{"compound": "ordered In₀.₇₅Al₀.₂₅P", "space_group": "R3m", "method": "r2SCAN+D3(BJ)", "mean atomic volume [Å^3/atom]": 24.0}
{"compound": "Pb₄SSeTe₂", "space_group": "Pmm2", "method": "r²SCAN", "direction-averaged hole mass mh (harmonic mean) [mₑ]": 0.132}
{"compound": "Hg₂Al₃InSe₈", "space_group": "C2", "method": "HSE06@PBE", "calculated smallest direct gap [eV]": 2.141}
{"compound": "TiCoAl₂", "space_group": "Fm3̄m", "system": "at a pressure of 4.5 GPa", "method": "GGA-PBEsol", "remark": "doubtful", "largest atomic spin magnetic moment [Bohr magnetons]": 0.582}
{"compound": "beta-Si₃N₄", "space_group": "P6₃/m", "system": "starting from the P63/m structure", "method": "HSE06@PBE", "calculated smallest direct gap [eV]": 6.034, "experimental value": "Si3N4 (γ, spinel, Fd-3m): band gap 5.05 eV"}
{"compound": "TiWTe₈", "space_group": "P422", "system": "+1.2% (001) biaxial strain", "method": "GGA-PBEsol", "mean atomic volume [Å^3/atom]": 28.5}
{"compound": "ordered CdS₀.₅Se₀.₅", "space_group": "P3m1", "system": "uniaxial ε_[0001] = +1.5%, ε⊥ = 0", "method": "LDA", "remark": "without LO-TO splitting", "maximum zone-center phonon frequency (no LO-TO splitting) [1/cm]": 267}
{"compound": "PbZrO₃", "space_group": "P4mm", "method": "LDA", "calculated smallest direct gap [eV]": 2.542}
{"compound": "InCrV₂O₈", "space_group": "C2/m", "system": "biaxially strained by -3% in the (001) plane, cell otherwise fixed", "method": "GGA-PBE", "largest atomic spin magnetic moment [Bohr magnetons]": 2.811}
{"compound": "Cd5SSe2Te2", "space_group": "R3m", "method": "Stillinger-Weber (force field)", "Hill-averaged shear modulus GH [GPa]": 25.84, "polycrystalline Young's modulus (Hill) [GPa]": 65.87, "stiffness matrix element C11 [GPa]": 83.16, "stiffness matrix element C12 [GPa]": 30.99, "stiffness matrix element C13 [GPa]": 29.54, "stiffness matrix element C33 [GPa]": 92.33}
{"compound": "ZrCrN₂", "space_group": "P4/mmm", "system": "biaxially strained by +2.25% in the (001) plane, cell otherwise fixed", "method": "GGA-PBEsol", "⟨dNN⟩ [Å]": 2.174, "shortest N–X distance (X in the first shell) [Å]": 2.174, "longest N–neighbour distance in the first coordination sphere [Å]": 2.246}
{"compound": "Cs₂K₂Mn₃O₆", "space_group": "C2/m", "method": "PBE+U", "mean atomic volume [Å^3/atom]": 22.2}
{"compound": "Ti3AlN", "space_group": "Pm-3m", "method": "GGA-PBEsol", "remark": "without LO-TO splitting", "maximum zone-center phonon frequency (no LO-TO splitting) [1/cm]": 660}
{"compound": "CdZrO₂Br₂", "space_group": "P4mm", "method": "PBE+D3(BJ)", "lattice parameter along the a axis [Å]": 3.685, "c lattice constant [Å]": 8.417, "ρ [g/cm3]": 5.744, "⟨dNN⟩ [Å]": 2.439, "shortest Zr–X distance (X in the first shell) [Å]": 2.045, "longest Zr–neighbour distance in the first coordination sphere [Å]": 2.045}
{"compound": "RbCa4AsO3", "space_group": "P-6m2", "system": "+1.6% uniaxial strain along [0001]", "method": "HSE06@PBE", "calculated smallest direct gap [eV]": 2.415}
{"compound": "Sn2GeSi", "space_group": "P-4m2", "system": "+1% uniaxial strain along [110], other dimensions held", "method": "LAK", "total energy per atom referenced to zero strain [meV/atom]": 0.849, "axial stress under uniaxial loading (tensile positive) [GPa]": 0.916}
{"compound": "In₄P₂AsSb", "space_group": "P4̄m2", "method": "GFN1-xTB (tight binding)", "mean atomic volume [Å^3/atom]": 28.6}
{"compound": "NiCl₂", "system": "isolated sheet", "method": "GGA-PBEsol", "formation energy [eV/atom]": -0.67}
{"compound": "SnSc₂Te₄", "system": "isolated sheet", "method": "LDA", "direction-averaged hole mass mh (harmonic mean) [mₑ]": 0.355}
{"compound": "ordered Ga₀.₅Al₀.₅Sb", "space_group": "Cm", "method": "r²SCAN", "shortest Ga–X distance (X in the first shell) [Å]": 2.657, "longest Ga–neighbour distance in the first coordination sphere [Å]": 2.664}
{"compound": "tetradymite-type Sb₂SeTe₂", "space_group": "R3̄m", "system": "-2% (0001) biaxial strain", "method": "SevenNet-l3i5+D3(BJ) (machine-learned potential)", "mean atomic volume [Å^3/atom]": 29.2, "experimental value": "unstrained Sb2SeTe2 (R-3m): volume 30.32 Å³/atom (302 K, diffraction)"}
{"compound": "Sc₂In₂GaN₅", "space_group": "Cm", "system": "+4.5% shear deformation between [100] and [010]", "method": "GGA-PBEsol", "me* [mₑ]": 0.20}
{"compound": "SnTeO₄", "space_group": "Cmmm", "method": "LDA", "remark": "doubtful: it includes the strain energy of another functional's geometry", "formation energy [eV/atom]": -1.55}
{"compound": "cubic CaTiO₃", "system": "at a pressure of 2.5 GPa", "method": "GGA-PBEsol", "Hill-averaged shear modulus GH [GPa]": 114.4, "polycrystalline Young's modulus (Hill) [GPa]": 288.3, "stiffness matrix element C11 [GPa]": 387.1, "stiffness matrix element C12 [GPa]": 106.2, "stiffness matrix element C44 [GPa]": 99.76, "Poisson's ratio (Hill)": 0.260, "experimental value": "CaTiO3 (perovskite, Pnma): shear modulus 104 GPa (isotropic aggregate); CaTiO3 (perovskite, Pnma) at ambient pressure: Poisson's ratio 0.25"}